Calculated properties

Formula; Space group; Case; Theory; Remark; Top optical phonon [cm⁻¹]; experimental value
tetragonal Zn4Ag3Co; No. 123; -; PBEsol; without LO-TO splitting; 244; -
monoclinic MoZr4; No. 12; -; EAM (force field); without LO-TO splitting; 215; -
Cd2Zn2SeTe3; Cm; on the lattice of Mg2Zn2SeTe3; r2SCAN; without LO-TO splitting; 190; -
kesterite SnZnCu2Se4; No. 82; pressurized to 6 GPa; PBEsol; without LO-TO splitting; 251; SnZnCu2Se4 (I-4) at ambient pressure: highest zone-centre phonon = 236 cm⁻¹ (powder, Raman)
cubic ZnCuYLa; No. 216; -; PBEsol; without LO-TO splitting; 135; -
TaNi6Cd; P4/mmm; on the lattice of TaNi6In; MACE-MPA-0 (machine-learned potential); without LO-TO splitting; 244; -
orthorhombic AlNi; No. 59; -; BEEF-vdW; without LO-TO splitting; 374; -
NiPd2Zn; Fm-3m; -; PBEsol; without LO-TO splitting; 215; -
monoclinic Na2KPOS3; No. 8; pressurized to 0.5 GPa; PBEsol; without LO-TO splitting; 1001; -
β-MoGe2; I4/mmm; +3% shear strain between [001] and [100]; PET-MAD-S 1.6 (machine-learned potential); without LO-TO splitting; 253; -
trigonal ordered In0.5Ga0.5As0.75Sb0.25; No. 156; under uniaxial strain of +1.6% in the [1-100] direction; GFN1-xTB (tight binding); without LO-TO splitting; 246; -
YNbSe4; C2/c; -; MACE-MPA-0 (machine-learned potential); without LO-TO splitting; 199; -
tetragonal HgNa2SiS4; No. 121; under uniaxial strain of -4.5% in the [110] direction; PBEsol; without LO-TO splitting; 543; -
trigonal PbSn2Si; No. 156; pressurized to 1.5 GPa; PET-MAD-S 1.6 (machine-learned potential); without LO-TO splitting; 439; -
tetragonal ordered Ba0.5Ca0.5AgTeF; No. 99; -; PBEsol; without LO-TO splitting; 252; -
monoclinic NbTiSe4; No. 10; (001) in-plane biaxial strain of +1%; r2SCAN+D3(BJ); without LO-TO splitting; 309; -